Calculated properties

With PET-OMat-S (machine-learned potential), we obtain for Si$_{2}$N$_{2}$O (disilicon dinitride oxide) (Cmc2$_{1}$, No. 36) (-1% biaxial strain in the (010) plane) an energy relative to the unstrained cell of 2.686 meV/atom and a mean in-plane stress, positive in tension of -3.400 GPa.
With rigid-ion Morse (force field), we obtain for ordered Mg$_{0.5}$Zn$_{0.5}$O (Cm, No. 8) (at 2 GPa) a volume of 12 Å³/atom.
With r2SCAN, we obtain for zinc-blende gallium monoarsenide a calculated smallest direct gap of 0.946 eV. Experiment gives it a band gap of 1.43 eV (sphalerite, at Γ).
Calculations on CaAg$_{2}$GeO$_{4}$ (I$\bar{4}$2m, No. 121) (+2.4% uniaxial strain along [100], other dimensions held) with PBEsol yield a mean electron mass of 0.22 m_e.
Calculations on ordered Ba$_{0.5}$Sr$_{0.5}$ZrO$_{3}$ (P4/mmm, No. 123) (-4.5% biaxial strain in the (001) plane, other dimensions held) with rigid-ion Morse (force field) yield an energy relative to the unstrained cell of 104.3 meV/atom and a mean in-plane stress, positive in tension of -29.37 GPa.
Calculations on copper zinc titanium sulfide (Cu2ZnTiS4) (#121) with PBEsol yield a lattice constant a of 5.315 Å, a lattice constant c of 10.39 Å, a density of 4.170 g/cm³, a mean distance to the nearest neighbour of 2.274 Å and a shortest distance from Cu to another atom of 2.264 Å.
With r2SCAN+rVV10, we obtain for an isolated sheet of GeSe (germanium(II) selenide) (-1.5% biaxial strain in its plane) (remark: doubtful) a calculated smallest direct gap of 0.892 eV.
With TPSS, we obtain for SrCaNi$_{5}$Zn$_{5}$ (Cmm2, No. 35) (-1.5% uniaxial strain along [100]) a volume of 15 Å³/atom.
With rigid-ion Morse (force field), we obtain for Cr$_{2}$O$_{3}$ (chromium sesquioxide) (R$\bar{3}$c, No. 167) (-0.75% uniaxial strain along [0001]) an energy relative to the unstrained cell of 0.439 meV/atom and a uniaxial stress, positive in tension of -1.899 GPa.
With PET-OMat-S (machine-learned potential), we obtain for V$_{2}$W$_{3}$N$_{5}$ (P$\bar{6}$m2, No. 187) a volume of 10 Å³/atom.
Calculations on LaScO$_{3}$ (lanthanum scandium oxide) (R$\bar{3}$c, No. 167) (at 6 GPa) with PBE yield a hole mass (harmonic mean over directions) of 0.832 m_e.
With CHGNet 0.3.0 (machine-learned potential), we obtain for B2 RuAl (Pm-3m) (+1.5% biaxial strain in the (001) plane) a volume of 14 Å³/atom. Measurements on unstrained RuAl (Pm-3m) find a volume of 13.39 Å³/atom (diffraction).
With PBE+D3, we obtain for β-copper monochloride a volume of 19 Å³/atom. Experimentally, it has a volume of 21.25 Å³/atom (diffraction).
Calculations on Li$_{2}$Bi (Fd$\bar{3}$m, No. 227) (on the lattice of Au2Bi) with PBE yield a mean distance to the nearest neighbour of 3.021 Å and a mean distance from the Li site to its 6 nearest neighbours of 2.857 Å.
Calculations on NaLaTi$_{2}$O$_{6}$ (sodium lanthanum titanate) (P4/mmm, No. 123) with PBEsol (remark: doubtful) yield a mean electron mass of 0.60 m_e.
With revPBE+D3(BJ), we obtain for SbSeS (C2/m, No. 12) (at 0.5 GPa) a volume of 23 Å³/atom.
With MACE-MPA-0 (machine-learned potential), we obtain for Ta$_{2}$VN$_{3}$ (P$\bar{6}$, No. 174) a volume of 10 Å³/atom.
With LDA (VWN), we obtain for NbAg (R$\bar{3}$m, No. 166) a density of states within about 0.2 eV of the Fermi level of 0.860 states/eV per atom and a mean Fermi velocity of 5.562 10⁵ m/s.
With r2SCAN, we obtain for TiVSi$_{4}$ (P2/c, No. 13) a volume of 13 Å³/atom.
Calculations on Nb$_{3}$AsP$_{2}$ (Cm, No. 8) (Cm order with 42% unlike pairs) with r2SCAN yield a lattice constant a of 12.04 Å, a lattice constant b of 3.389 Å, a lattice constant c of 10.09 Å, a density of 6.984 g/cm³, a mean distance to the nearest neighbour of 2.547 Å and a β of the conventional cell of 106.2 °.
With PBEsol, we obtain for PbRuO$_{3}$ (I4/mcm, No. 140) a density of states within about 0.4 eV of the Fermi level of 0.622 states/eV per atom, a spin polarisation near the Fermi level of -23.39 % and a largest spin moment on one atom of 0.895 μB.
Calculations on beta-manganese(IV) oxide (P4$_{2}$/mnm, No. 136) (+2% uniaxial strain along [001]) with PBEsol yield a net moment of 0.0 μB/atom.
Calculations on AlB5N3Sb3 (C2) with PBE+D3(BJ) yield an energy of formation of 0.2 eV/atom.
With SevenNet-0+D3(BJ) (machine-learned potential), we obtain for In4GaAl2P7 (R3m) (+1.5% uniaxial strain along [11-20]) a volume of 23 Å³/atom.